Calculated properties

According to LDA, orthorhombic SrCuO₂ (-2% biaxial strain in the (010) plane) (remark: doubtful: a missing or small moment may come from starting with too little spin, or none) has a calculated bandgap energy of 0.00 eV. As measured, unstrained SrCuO2 (Cmcm) has a band gap of 1.42 eV (single crystal, 300 K, polarized absorption).

According to HSE06, tetragonal Cs₂GeCl₅Br (I4mm) (+0.8% uniaxial strain along [110]) has a unit cell dimension a of 7.560 Å, a lattice constant c of 10.46 Å, a theoretical density of 3.311 g cm⁻³, an average nearest-neighbor distance ⟨dNN⟩ of 2.645 Å, a minimum distance from Br to its nearest neighbors of 2.485 Å and a d_max from Br to its first coordination shell of 2.485 Å.

At the optB86b-vdW level, Na2AcLuSe4 (P2/m) shows a reciprocal of the direction-averaged inverse hole effective mass of 0.493 mₑ.

At the r2SCAN level, tetragonal CaPdGeSi₂ (I4mm) shows a theoretical density of 4.979 g cm⁻³, an average nearest-neighbor distance ⟨dNN⟩ of 2.572 Å, a unit cell dimension a of 4.257 Å, a lattice constant c of 10.13 Å and an average nearest-neighbor distance at the 5-coordinate Pd site of 2.419 Å.

According to BEEF-vdW, orthorhombic Ca₂PtAu (Amm2) has a N(E) within ~0.2 eV of EF of 0.373 states/eV per atom and an average Fermi velocity of 6.291 10⁵ m/s.

According to MACE-MPA-0 (machine-learned potential), tetragonal BaCuGe₃ (I4mm) has a formation energy of -0.33 eV per atom.

According to r2SCAN+D3(BJ)-ATM, tetragonal Zn₅S₄Te (I4̄) has a conduction-band effective mass of 0.17 mₑ.

According to optB88-vdW+U, hexagonal VTe₂ (P6̄m2) (+2% biaxial strain in the (0001) plane, other dimensions held) has a net magnetic moment μ of 0.52 Bohr magnetons per atom.

According to r2SCAN, orthorhombic TiWPtAl₃ (Amm2) (-3% uniaxial strain along [010], other dimensions held) has a N(E) within ~0.2 eV of EF of 0.261 states/eV per atom, an E(ε) − E(0) of 11.15 meV atom⁻¹ and an axial stress under uniaxial loading (tensile positive) of -8.223 GPa.

At the BEEF-vdW level, monoclinic Ba₃Sr₃As₂PBr₃ (Cm) (+1.2% biaxial strain in the (010) plane) shows a calculated bandgap energy of 1.49 eV.

According to r2SCAN+rVV10, rhombohedral Ca₂LaTaO₆ (R3̄) (+0.8% biaxial strain in the (0001) plane) has an E(ε) − E(0) of 1.763 meV atom⁻¹ and an average in-plane normal stress (+ tensile, − compressive) of 2.465 GPa.

According to r2SCAN, monoclinic BaMg₃SnN₄ (Cm) has an average nearest-neighbor distance at the 2-coordinate Ba site of 2.853 Å.